{"formula": "marcasite-type iron diselenide", "sg": "No. 58", "case": "(100) surface plane, film thickness 16.5 Å", "xc": "DFT (PBEsol)", "surface energy [J/m²]": 1.8}
{"formula": "BiSbSe3", "sg": "No. 160", "case": "2D slab, 1 monolayer", "xc": "DFT-LDA", "ionization energy [eV]": 5.7}
{"formula": "Cu3Sn", "sg": "P63/mmc", "xc": "r2SCAN meta-GGA", "formation energy [eV per atom]": 0.0, "observed": "Cu3Sn (ε): formation enthalpy -33 kJ/mol (298 K)"}
{"formula": "carbon", "sg": "No. 166", "case": "2D slab, 1 monolayer", "xc": "vdW-DF-C09", "remark": "doubtful", "work function [eV]": 4.6, "observed": "C (graphene, P63/mmc): work function 4.6 eV (monolayer)"}
{"formula": "CsCrCl3", "sg": "C2/m", "case": "(100) surface, 12.4 Å film", "xc": "DFT (PBEsol)", "remark": "not the ground state", "ionization energy [eV]": 3.1}
{"formula": "strontium europium silicide SrEuSi4", "sg": "No. 119", "xc": "DFT (PBEsol)", "formation energy [eV per atom]": -0.5}
{"formula": "tetragonal strontium hafnate", "xc": "DFT-LDA", "remark": "doubtful", "hole mass (harmonic mean over directions) [m_e]": 2.496}
{"formula": "CuAu2", "sg": "C2/c", "case": "(001) surface, 11.4 Å film", "xc": "DFT-LDA", "work function [eV]": 5.5}
{"formula": "MgZnO2", "sg": "R-3m", "case": "(11-20) surface, 4.6 Å film", "xc": "DFT (PBE)", "ionization energy [eV]": 4.4}
{"formula": "Cs2Se3", "sg": "Cmc21", "case": "(100) surface, 16.2 Å film", "xc": "DFT (PBEsol)", "electron affinity [eV]": 3.6}
{"formula": "GeSi2O6", "sg": "No. 5", "case": "Ga_Si, 1 out of 8", "xc": "r2SCAN meta-GGA", "net spin moment of the cell [μB]": 1, "largest spin moment on one atom [μB]": 0.166}
{"formula": "PbSnO2", "sg": "P4mm", "xc": "rev-vdW-DF2", "theoretical smallest direct gap [eV]": 1.890}
{"formula": "tungsten dinitride", "sg": "No. 194", "case": "(11-20) surface plane, film thickness 5.9 Å", "xc": "DFT (PBE)", "work function [eV]": 3.9}
{"formula": "GeSi3C3Sn", "sg": "No. 156", "case": "V_Si[0] (next to 4 C), simulation box of 32 atoms", "xc": "r2SCAN meta-GGA", "mean outward shift of the defect site's first shell of neighbours [Å]": 0.235, "largest shift of a host atom [Å]": 0.304}
{"formula": "hexagonal barium cobaltite", "xc": "DFT (PBEsol)", "lattice constant a [Å]": 5.626, "lattice constant c [Å]": 4.703, "observed": "a = 5.645, c = 4.752 Å (powder)"}
{"formula": "NaO", "sg": "P31m", "case": "N substituting for O (site 1 of 2), 1 in 18", "xc": "r2SCAN meta-GGA", "net spin moment of the cell [μB]": 1}